When MgSiO3 (Pnma) is measured, the volume is 8.12 Å³/atom (diffraction). According to MACE-MPA-0+D3(BJ) (machine-learned potential), magnesium metasilicate perovskite has a volume per atom of 8.3 Å³ per atom. At the SevenNet-0 (machine-learned potential) level, LiNi6P4 (P-6m2) shows a C44 of 32.14 GPa, a polycrystalline Poisson's ratio ν (Hill average) of 0.404, a longitudinal wave velocity of the polycrystalline aggregate of 5.992 km/s, a polycrystalline shear wave velocity of 2.404 km/s and a θD^el of 355.8 K. At the PBE level, Ta6Ni6C (Fd-3m) shows a max. atomic spin moment ms of 0.000 μB. At the LDA level, ordered Mg2Sn0.25Si0.25Ge0.5 (I4/mmm) shows a heat of formation of -0.25 eV per atom. According to MACE-MPA-0 (machine-learned potential), TiWRu2 (P4/mmm) has a B0 of 279 GPa. According to PBE, TaVCSn (Pmm2) (pressurized to 10 GPa) has a lattice constant a of 2.926 angstrom, a cell parameter along the b axis of 3.002 angstrom, a c-axis lattice parameter of 7.400 angstrom, a crystal density of 9.265 g/cm³, an average nearest-neighbor distance ⟨dNN⟩ of 2.150 angstrom and an average nearest-neighbor distance at the 2-coordinate V site of 1.876 angstrom. At the r2SCAN level, PtIn2 (I4/mcm) (on the lattice of PtTl2) (remark: doubtful) shows a density of electronic states g(E) within roughly 0.2 eV on either side of the Fermi level of 0.344 states/eV per atom. According to PBE, Hf5TiN6 (P4/mmm) (+1% uniaxial strain along [100]) has a density of electronic states g(E) within roughly 0.4 eV on either side of the Fermi level of 0.336 states/eV per atom.